First-principles data

Task: estimate the MACE-MPA-0 (machine-learned potential) result for BaCd3O4 in Pm-3m, no. 221.
Answer: E_form -1.35 eV/atom

Task: estimate the DFT (PBE) result for SnGeSeTe in P4mm, no. 99.
Answer: E_form -0.26 eV/atom

Q: What does SevenNet-0 (machine-learned potential) give for Zn3AsSb in Pm-3m?
A: The E_form is 0.28 eV/atom.

Q: What does DFT-LDA give for PdTeSe in P3m1, no. 156?
A: The E_form is -0.37 eV/atom.

Task: estimate the DFT (PBE) result for InAl2 in P-3m1, no. 164.
Answer: E_form 0.16 eV/atom

Task: estimate the MACE-MPA-0 (machine-learned potential) result for BaCuHfO4 in I4mm, no. 107.
Answer: E_form -2.42 eV/atom

Task: estimate the DFT-LDA result for tetragonal perovskite BaTiO3.
Answer: E_form -3.52 eV/atom
In experiments on it, the formation enthalpy is -1659.8 kJ/mol (298 K).

Q: What does DFT (PBE) give for Ni4AgCuSb2 in Pm, no. 6?
A: The E_form is 0.05 eV/atom.

Task: estimate the WC result for Ru2PtNiSi4 in Pm, no. 6 (remark: doubtful: it includes the strain energy of another functional's geometry).
Answer: E_form -0.63 eV/atom

Q: What does rev-vdW-DF2 give for GeTe in P63/mmc?
A: The E_form is -0.07 eV/atom.
Experimentally, GeTe (R3m) has a formation enthalpy of -7.8 kcal/mol (298 K).

Q: What does PBE+D3(BJ) give for SrSbSe3 in R-3?
A: The E_form is -0.77 eV/atom.

Task: estimate the DFT-LDA result for TiSi3O8 in P3m1, no. 156.
Answer: E_form -3.00 eV/atom

Q: What does DFT (PBEsol) give for Ti2SiGe in Pmmm, no. 47 (remark: doubtful: it includes the strain energy of another functional's geometry)?
A: The E_form is -0.56 eV/atom.

Q: What does revTPSS give for FeCoB2 in P21/m (remark: doubtful: it includes the strain energy of another functional's geometry)?
A: The E_form is -0.42 eV/atom.

Task: estimate the DFT (PBE) result for SrHfO3 in Imma, no. 74.
Answer: E_form -3.41 eV/atom
Measurements on SrHfO3 (Pnma) find a formation enthalpy of -426.26 kcal/mol (298 K).

Q: What does PET-OMat-S (machine-learned potential) give for BiTe in R-3m, no. 166 (remark: doubtful: it includes the strain energy of another functional's geometry)?
A: The E_form is -0.04 eV/atom.
As measured, BiTe (P-3m1) has a formation enthalpy of -34 kJ/mol (298 K, EMF of concentration cells).

Q: What does PET-OMat-S (machine-learned potential) give for W6NiZn in Pm-3, no. 200?
A: The E_form is 0.21 eV/atom.

Q: What does SevenNet-0 (machine-learned potential) give for AuAlAsI in R3m, no. 160?
A: The E_form is -0.28 eV/atom.

Task: estimate the PET-OMAD-S (machine-learned potential) result for Cd4SSeTe2 in Pm.
Answer: E_form -0.46 eV/atom

Task: estimate the PET-OMat-S (machine-learned potential) result for In2MnTiTe4 in I-42m, no. 121.
Answer: E_form -0.32 eV/atom

Task: estimate the DFT (r2SCAN) result for ThSi in P63/mmc, no. 194 (started as wurtzite).
Answer: E_form -0.29 eV/atom
In the lab, ThSi (Pnma) shows a formation enthalpy of -126 kJ/mol, or -0.653 eV/atom (298 K).

Task: estimate the DFT (PBE) result for Y5Fe5In in Cmcm.
Answer: E_form -0.06 eV/atom

Task: estimate the PBE+D2 result for moissanite-6H (SiC) (started as P63mc) (remark: doubtful: it includes the strain energy of another functional's geometry).
Answer: E_form -0.29 eV/atom
In the lab, it shows a formation enthalpy of -65.2 kJ/mol (6H, 298 K).

Task: estimate the DFT (PBEsol) result for GeSSe in P2/m, no. 10 (remark: doubtful: it includes the strain energy of another functional's geometry).
Answer: E_form -0.20 eV/atom

Q: What does DFT (PBEsol) give for Ba2ZrTiO6 in Fm-3m?
A: The E_form is -3.30 eV/atom.

Task: estimate the MACE-MPA-0 (machine-learned potential) result for PbHg5S2Se4 in Cm, no. 8.
Answer: E_form -0.21 eV/atom

Q: What does optB88-vdW give for ZrV2N3 in I4/mmm, no. 139 (remark: doubtful: it includes the strain energy of another functional's geometry)?
A: The E_form is -1.37 eV/atom.

Task: estimate the DFT-LDA result for rock-salt InSb in Fm-3m, no. 225 (remark: doubtful: it includes the strain energy of another functional's geometry).
Answer: E_form 0.01 eV/atom
Measurements on InSb (F-43m) find a formation enthalpy of -30.5 kJ/mol.

Q: What does PET-OMAD-S (machine-learned potential) give for TaSiC2 in P3m1, no. 156?
A: The E_form is -0.03 eV/atom.

Task: estimate the rev-vdW-DF2 result for Re2N3F3 in C2, no. 5 (remark: doubtful: it includes the strain energy of another functional's geometry).
Answer: E_form -1.00 eV/atom

Q: What does PET-OMat-S (machine-learned potential) give for PtCoFe6 in R-3m?
A: The E_form is -0.06 eV/atom.

Q: What does AM05 give for YZn5 in P6/mmm, no. 191?
A: The E_form is -0.31 eV/atom.